Lu2O3 (lutetium(III) oxide) (Ia-3) | HSE06 | average volume per atom: 14.0 Å³ per atom; vs experiment: volume = 14.04 Å³/atom (diffraction)
pyrite-type manganese diselenide | BEEF-vdW | average volume per atom: 22.6 Å³ per atom; vs experiment: volume = 22.02 Å³/atom (diffraction)
MnPS3 (C2/m) | optB88-vdW | average volume per atom: 20.5 Å³ per atom
bcc elemental rubidium | AM05 | average volume per atom: 91.4 Å³ per atom; vs experiment: volume = 88.23 Å³/atom (77 K, diffraction)
zincblende magnesium sulphide | optB88-vdW | average volume per atom: 22.8 Å³ per atom; vs experiment: MgS (Fm-3m): volume = 17.61 Å³/atom (diffraction)
layered perovskite SRO214 (I4/mmm) | SCAN | average volume per atom: 13.6 Å³ per atom; vs experiment: volume = 13.60 Å³/atom (diffraction)
NbRh3 (Pm-3m) | vdW-DF2 | average volume per atom: 15.9 Å³ per atom; vs experiment: volume = 14.34 Å³/atom (diffraction)
Ba2ZnSi2O7 (C2/c) | PBEsol | average volume per atom: 14.7 Å³ per atom; vs experiment: volume = 14.81 Å³/atom (293 K, diffraction)
AgPd(IO3)3 (P-1) | PBE (remark: it relaxed far from the starting structure) | average volume per atom: 17.6 Å³ per atom; vs experiment: volume = 15.61 Å³/atom (173 K, diffraction)
Rb3Nb2AsSe11 (Cc) | r2SCAN | average volume per atom: 30.6 Å³ per atom; vs experiment: volume = 29.12 Å³/atom (diffraction)
cubic disodium sulfide | BEEF-vdW | average volume per atom: 23.7 Å³ per atom; vs experiment: volume = 23.39 Å³/atom (diffraction)
RbOs2O6 (Fd-3m) | revTPSS | average volume per atom: 14.6 Å³ per atom; vs experiment: volume = 14.34 Å³/atom (2 K, diffraction)
Heusler Ni2MnSn | vdW-DF2 | average volume per atom: 15.1 Å³ per atom; vs experiment: volume = 13.85 Å³/atom (diffraction)
InSb2S4Cl (C2/m) | r2SCANh | average volume per atom: 25.2 Å³ per atom; vs experiment: volume = 24.32 Å³/atom (293 K, diffraction)
MnPd (Pm-3m) | BLYP | average volume per atom: 15.4 Å³ per atom; vs experiment: volume = 15.63 Å³/atom (diffraction)
rutile chromium(IV) oxide (P4_2/mnm) | r2SCAN | average volume per atom: 9.4 Å³ per atom; vs experiment: volume = 9.50 Å³/atom (diffraction)
Na2O (Fm-3m) | r2SCAN+D3 | average volume per atom: 13.5 Å³ per atom; vs experiment: volume = 14.25 Å³/atom (diffraction)
α-strontium monoaluminate | rVV10 | average volume per atom: 14.1 Å³ per atom; vs experiment: volume = 13.71 Å³/atom (diffraction)
double perovskite Ca2AlTaO6 | r2SCAN+D3 | average volume per atom: 11.0 Å³ per atom
K2AgVS4 (Fddd) | r2SCAN+rVV10 | average volume per atom: 25.3 Å³ per atom; vs experiment: volume = 26.18 Å³/atom (diffraction)
rock-salt scandium mononitride (Fm-3m) | BEEF-vdW | average volume per atom: 11.5 Å³ per atom; vs experiment: volume = 11.46 Å³/atom (diffraction)
BaHgS2 (Pmc2_1) | r2SCAN | average volume per atom: 28.4 Å³ per atom; vs experiment: volume = 27.86 Å³/atom (296 K, diffraction)
Mn5Si3-type Zr5Si3 (P6_3/mcm) | HSE06 | average volume per atom: 19.1 Å³ per atom; vs experiment: volume = 18.71 Å³/atom (diffraction)
pyrite-type RuS2 (Pa-3) | vdW-DF3-opt2 | average volume per atom: 14.9 Å³ per atom; vs experiment: volume = 14.72 Å³/atom (diffraction)
InBr3 (indium tribromide) (C2/m) | rVV10 | average volume per atom: 31.7 Å³ per atom; vs experiment: volume = 30.33 Å³/atom (diffraction)
BaLa2In2Se7 (Pbam) | r2SCANh | average volume per atom: 28.0 Å³ per atom
NaBaP3O9 (P2_12_12_1) | vdW-DF-cx | average volume per atom: 14.1 Å³ per atom; vs experiment: volume = 14.02 Å³/atom (diffraction)
EuVO4 (europium vanadate) (I4_1/amd) | LDA | average volume per atom: 13.3 Å³ per atom
K2ZnSn2Se6 (P4/ncc) | PBE+D3 | average volume per atom: 29.3 Å³ per atom; vs experiment: volume = 29.55 Å³/atom (293 K, diffraction)
orthorhombic LaGaO3 (Pnma) | MS2 | average volume per atom: 11.8 Å³ per atom; vs experiment: volume = 11.74 Å³/atom (diffraction)
Ag5IO6 (pentasilver orthoperiodate) (R-3c) | HSEsol | average volume per atom: 13.2 Å³ per atom; vs experiment: volume = 13.63 Å³/atom (diffraction)
Ba2EuSbO6 (Fm-3m) | r2SCANh | average volume per atom: 15.3 Å³ per atom; vs experiment: volume = 15.29 Å³/atom (diffraction)